DFT results

LiF (Fm$\bar{3}$m, no. 225) by PBE+D4 => volume per atom 8.3 A^3/atom; vs experiment: volume = 8.17 Å³/atom (diffraction)
AgPd$_6$AuSn$_4$ (C2/m, no. 12), -2% equibiaxial strain in (001) by PET-OMAD-S (machine-learned potential) => volume per atom 16.8 A^3/atom
C15 ScAl$_2$ (Fd$\bar{3}$m, no. 227) by PBE => volume per atom 18.2 A^3/atom
rock-salt TiN (Fm$\bar{3}$m, no. 225) by revPBE => volume per atom 9.7 A^3/atom; vs experiment: volume = 9.51 Å³/atom (diffraction)
ordered Ta$_{1.5}$Nb$_{0.5}$S$_5$ (Pmm2, no. 25) by MACE-MPA-0 (machine-learned potential) => volume per atom 24.9 A^3/atom
TaNbN2 (Amm2), -1% uniaxial strain along [100] by r2SCAN => volume per atom 10.6 A^3/atom
BaSnZrNbO$_6$ (F$\bar{4}$3m, no. 216) by SevenNet-l3i5 (machine-learned potential) => volume per atom 14.6 A^3/atom
Li$_3$BiSe$_3$ (R3c, no. 161) by LAK => volume per atom 24.1 A^3/atom
YSc2In2N5 (R3m), -1% biaxial strain in the (0001) plane by PBEsol => volume per atom 12.2 A^3/atom
hexagonal La$_2$O$_2$S by PBEsol => volume per atom 19.2 A^3/atom; vs experiment: volume = 19.70 Å³/atom (diffraction)
antiperovskite Ca$_3$SnO by PBEsol => volume per atom 21.7 A^3/atom; vs experiment: volume = 22.59 Å³/atom (diffraction)
Bi4Se3Te3 (Pm), +0.5% biaxial strain in the (001) plane by SevenNet-0+D3(BJ) (machine-learned potential) => volume per atom 29.6 A^3/atom